Computed values

Na2ZrMoO6 [R3] by PBE (remark: doubtful: it includes the strain energy of another functional's geometry) => energy of formation -2.35 eV per atom
MoSSe, two-dimensional crystal by PBE (remark: doubtful: it includes the strain energy of another functional's geometry) => energy of formation -0.78 eV per atom
Tl6SeO6 [R-3] by PBE => energy of formation -0.64 eV per atom
ordered Mg0.25Cd0.5Zn0.25Se [Cm] by PET-OMat-S (machine-learned potential) => energy of formation -0.79 eV per atom
Sc4AlN5 [R-3m] by LDA => energy of formation -2.14 eV per atom
HfVN2 [P4/mmm] by PBEsol => energy of formation -1.42 eV per atom
Cd2AsI [R3m] by PET-OMat-S (machine-learned potential) => energy of formation -0.31 eV per atom
Y2Sc2GaN5 [R3m] by r2SCAN => energy of formation -1.65 eV per atom
ZrPtNi2Si4 [Pm] by LDA (remark: doubtful: it includes the strain energy of another functional's geometry) => energy of formation -0.58 eV per atom
SrMg4Al [P-6m2] by PBE (remark: doubtful: it includes the strain energy of another functional's geometry) => energy of formation 0.02 eV per atom
IrSi (iridium monosilicide) [Pm-3m] by PET-OMAD-S (machine-learned potential) => energy of formation -0.37 eV per atom [measured: IrSi (Pnma): formation enthalpy -129 kJ/mol]
LaRhIn [P-62m] by PW91 (remark: doubtful: it includes the strain energy of another functional's geometry) => energy of formation -0.72 eV per atom
Au5Pd3Sn8 [P-3m1] by PBEsol => energy of formation -0.34 eV per atom
α-calcium fluoride by WC => energy of formation -4.00 eV per atom [measured: formation enthalpy -1219.6 kJ/mol]
CdGe2Br6 [P-3m1] by optB88-vdW => energy of formation -1.00 eV per atom
Ga2AlP2As [P3m1] by SCAN => energy of formation -0.50 eV per atom
Ba3GeSe4 [Pm-3m] by PBEsol => energy of formation -1.45 eV per atom
RuNi2Si6 [P-3m1] by LAK => energy of formation -0.20 eV per atom
SnC2O6 [C222] by SCAN (remark: doubtful: it includes the strain energy of another functional's geometry) => energy of formation -0.93 eV per atom
ordered Hf0.5Zr0.5WRe [Imm2] by PBEsol => energy of formation -0.27 eV per atom
CoZrH3 [Cmcm], ferromagnetic by LDA (remark: doubtful: it includes the strain energy of another functional's geometry) => energy of formation -0.61 eV per atom
TaC (tantalum carbide) [P6_3/mmc], wurtzite-type initial configuration by SevenNet-0 (machine-learned potential) => energy of formation -0.44 eV per atom [measured: TaC (NaCl type, Fm-3m): formation enthalpy -34.2 kcal/mol, or -0.742 eV/atom (298 K)]
ScGe2SbTe5 [P3m1] by PBE (remark: doubtful: it includes the strain energy of another functional's geometry) => energy of formation -0.40 eV per atom
PtNiGeSi [Pm] by RPBE (remark: doubtful: it includes the strain energy of another functional's geometry) => energy of formation -0.43 eV per atom
In2GaAlAs4 [Pm] by PBE => energy of formation -0.31 eV per atom
ZrSi2O [Cmmm] by PBEsol => energy of formation -0.87 eV per atom
Mg3Sn2O5 [I4/mmm] by TPSS (remark: doubtful: it includes the strain energy of another functional's geometry) => energy of formation -1.93 eV per atom
InSb (indium antimonide) [Cmcm] by PBEsol => energy of formation -0.02 eV per atom [measured: InSb (F-43m): formation enthalpy -7.44 kcal/mol (298 K)]
SnReSTe3 [P3m1] by rev-vdW-DF2 => energy of formation 0.02 eV per atom
Pb7S4Se3 [R-3m], R-3m-type order, 14% pairs of dissimilar atoms by PBE => energy of formation -0.63 eV per atom
ordered In0.5Ga0.5Se0.5Te0.5 [P-6m2] by LDA (remark: doubtful: it includes the strain energy of another functional's geometry) => energy of formation -0.36 eV per atom
ordered W0.5Mo0.5SSe [P-6m2] by MACE-MPA-0+D3(BJ) (machine-learned potential) => energy of formation -0.81 eV per atom